Simulation summary

Zr2SiSe6 [Pm] by r2SCAN+rVV10 => density 4.80 g/cm³, energy above competing phases 44 meV/atom, cohesive energy 4.84 eV/atom
GaIr4Mn [P-3m1] by r²SCAN => largest atomic moment 3.41 μB, magnetisation 0.00 T, size of the spin polarisation at Fermi level 0.00 %, lead of parallel spins over the best other order -208 meV per magnetic atom
Ga3Ir4Mn [R-3m] by r²SCAN (remark: the magnetic order is undecided) => largest atomic moment 3.88 μB, magnetisation 0.00 T, size of the spin polarisation at Fermi level 0.00 %, lead of parallel spins over the best other order -2 meV per magnetic atom
Mn6MgO12 [Cc] by r2SCAN+U => density 4.61 g/cm³, energy above competing phases 25 meV/atom
Co3Mn2Dy [P6/mmm] by r²SCAN => density 8.36 g/cm³, energy above competing phases 95 meV/atom, states at Fermi level 0.60 per eV per atom
CuPt6Fe [Fm-3m] by r²SCAN => largest atomic moment 3.54 μB, magnetisation 0.45 T, size of the spin polarisation at Fermi level 14 %, lead of parallel spins over the best other order 17 meV per magnetic atom; vs lab value: CuPt6Fe (alloy, Pm-3m): saturation moment per atom 0.5125 μB (5 K, SQUID magnetization at 5 T)
AuGeN [P6_3cm] by r²SCAN => net moment 0.0 μB/atom
TlRb2CsAt4 [R-3m] by HSE => calculated band gap 3.5 eV
MgSiO3 [P-1] by r²SCAN => net moment 0.0 μB/atom
Al2Ga2Mn3 [C2/m] by r²SCAN => density 6.01 g/cm³, energy above competing phases 37 meV/atom, cohesive energy 3.45 eV/atom, states at Fermi level 0.38 per eV per atom
LaRh4Si4 [I4/m] by r²SCAN => volume 17 Å³/atom
Fe2BiO [I41/amd] by r²SCAN => largest atomic moment 2.88 μB, magnetisation 0.00 T, size of the spin polarisation at Fermi level 0.00 %, lead of parallel spins over the best other order -88 meV per magnetic atom
NiHgSe2 [P6_3/m] by r2SCAN+rVV10 => density 6.91 g/cm³, energy above competing phases 227 meV/atom, cohesive energy 2.86 eV/atom, states at Fermi level 0.50 per eV per atom
Nb2ZrO5 [I-4m2] by r²SCAN => density 5.67 g/cm³, energy above competing phases 89 meV/atom, cohesive energy 7.03 eV/atom, states at Fermi level 0.14 per eV per atom
La2AlWN5 [Imm2] by r²SCAN => volume 14 Å³/atom
Rh24SiB23 [P-3m1] by r²SCAN => volume 10 Å³/atom